First-principles data

Crystal	Space group	Case	Functional	Remark	Result	observed
Cd2Ge3O8	C2/m	+2.4% uniaxial strain along [100], other dimensions held	DFT-PBEsol	doubtful	reciprocal of the direction-averaged inverse hole effective mass 1.830 m0	-
delta-GaSe	P63mc, hexagonal	-	rev-vdW-DF2	-	reciprocal of the direction-averaged inverse hole effective mass 0.193 m0	GaSe (P63mc): hole mass = 1.33 m_e (film, 2 layers, in the basal plane, room-temperature ARPES)
LaCuF6	R-3m, rhombohedral	-	TASK	doubtful	reciprocal of the direction-averaged inverse hole effective mass 1.602 m0	-
GaSe2	P1, triclinic	+2.4% strain along the [100] axis, no transverse cell relaxation	DFT-PBEsol	-	reciprocal of the direction-averaged inverse hole effective mass 1.489 m0; E_strain 3.109 meV atom⁻¹; stress along the uniaxial loading direction (positive for tension) 1.913 GPa	-
macedonite (PbTiO3)	-	applied [110]–[001] shear of +1.5%	DFT (r2SCAN)	-	reciprocal of the direction-averaged inverse hole effective mass 0.541 m0; E_strain 0.481 meV atom⁻¹; shearing stress (τ) 0.775 GPa	-
InAl2As2Sb	Cm	on the lattice of InAl2P2Sb	r2SCAN+SOC	-	reciprocal of the direction-averaged inverse hole effective mass 0.203 m0	-
CaHfN2O8	P-3, trigonal	-	AK13	doubtful	reciprocal of the direction-averaged inverse hole effective mass 2.034 m0	-
ordered Mg0.5Zn0.5S	Pmc21, orthorhombic	-2.4% [010] uniaxial strain	PBEsol+D3(BJ)	-	reciprocal of the direction-averaged inverse hole effective mass 0.607 m0	-
C8H18N2Te4	C2/m, monoclinic	at 0.5 GPa	rev-vdW-DF2	-	reciprocal of the direction-averaged inverse hole effective mass 2.331 m0	-
ordered Mg0.125Zn0.875O	Cm, monoclinic	biaxially strained by +1.6% in the (100) plane	DFT (r2SCAN)	-	reciprocal of the direction-averaged inverse hole effective mass 0.675 m0; E_strain 3.467 meV atom⁻¹; mean in-plane stress σ_∥ (positive = tensile) 2.946 GPa	-
Li7TaO6	R3, rhombohedral	-	rVV10	-	reciprocal of the direction-averaged inverse hole effective mass 1.167 m0	-
Hf2CN4	P-3m1, trigonal	biaxially strained by +3% in the (0001) plane	SCAN+rVV10	doubtful	reciprocal of the direction-averaged inverse hole effective mass 1.028 m0	-
Rb3NbTe4	I-43m, cubic	-	DFT-PBEsol	-	reciprocal of the direction-averaged inverse hole effective mass 0.768 m0; elastic tensor component C11 26.65 GPa; elastic tensor component C12 4.69 GPa; elastic tensor component C44 -3.19 GPa	-
cooperite (PtS)	-	biaxially strained by +1.5% in the (001) plane	DFT-PBEsol	doubtful	reciprocal of the direction-averaged inverse hole effective mass 0.367 m0	-
C3H7PO2	P-1, triclinic	-	DFT (LDA)	-	reciprocal of the direction-averaged inverse hole effective mass 2.663 m0	-
In3Ga4P6As	Cm	-	DFT (r2SCAN)	-	reciprocal of the direction-averaged inverse hole effective mass 0.201 m0	-
GeSb4S7	P-3m1, trigonal	biaxially strained by +0.75% in the (0001) plane	rev-vdW-DF2	doubtful: the gap is so narrow that the bands may be inverted	reciprocal of the direction-averaged inverse hole effective mass 0.336 m0	-
orthorhombic tridymite (SiO2)	C2221	+2% uniaxial strain along [100]	hybrid DFT (HSE06)	doubtful	reciprocal of the direction-averaged inverse hole effective mass 2.141 m0	-
Zr3Pt2S7Se3	P3m1, trigonal	-	r2SCAN+D3(BJ)	doubtful: the gap is so narrow that the bands may be inverted	reciprocal of the direction-averaged inverse hole effective mass 0.272 m0	-
Ga4SnSb2Se	I-42m, tetragonal	-	DFT (r2SCAN)	doubtful: the gap is so narrow that the bands may be inverted	reciprocal of the direction-averaged inverse hole effective mass 0.051 m0	-
ordered AlGeTe0.75S0.25	Pm, monoclinic	constrained to the Ga4Ge4Te3S lattice	rev-vdW-DF2	-	reciprocal of the direction-averaged inverse hole effective mass 0.352 m0	-
SrSnP2O8	C2/m, monoclinic	-	DFT-PBEsol	doubtful	reciprocal of the direction-averaged inverse hole effective mass 2.070 m0	-
perovskite LaInO3	-	+2.4% (001) biaxial strain, out-of-plane dimension fixed	DFT-PBEsol	doubtful	reciprocal of the direction-averaged inverse hole effective mass 1.171 m0	-
NaB6C	Amm2, orthorhombic	-	rMGGAC	doubtful	reciprocal of the direction-averaged inverse hole effective mass 0.504 m0	-
BSe	R-3m, rhombohedral	at 4 GPa	DFT (LDA)	-	reciprocal of the direction-averaged inverse hole effective mass 0.468 m0	-
ScBr2I	C2/m	-1.2% biaxial strain in the (001) plane	DFT (r2SCAN)	doubtful	reciprocal of the direction-averaged inverse hole effective mass 0.822 m0	-
Sr4Hf3O10	I4/mmm, tetragonal	biaxially strained by +0.5% in the (110) plane	DFT (r2SCAN)	-	reciprocal of the direction-averaged inverse hole effective mass 1.377 m0; E_strain 0.577 meV atom⁻¹; mean in-plane stress σ_∥ (positive = tensile) 1.453 GPa	-
PbCd2SeTe2	P3m1	at 0.5 GPa	r2SCAN+SOC	-	reciprocal of the direction-averaged inverse hole effective mass 0.285 m0	-
ordered Sc0.5Al1.5BN3	P3m1, trigonal	at 10 GPa	DFT (r2SCAN)	-	reciprocal of the direction-averaged inverse hole effective mass 0.952 m0	-
LiGeN	Pnma	-	DFT (r2SCAN)	doubtful	reciprocal of the direction-averaged inverse hole effective mass 1.287 m0	-
BrF5	Cmc21	-	OFR2	doubtful	reciprocal of the direction-averaged inverse hole effective mass 2.527 m0	-
HfW2Se8	P-3m1	-	vdW-DF2	-	reciprocal of the direction-averaged inverse hole effective mass 0.699 m0	-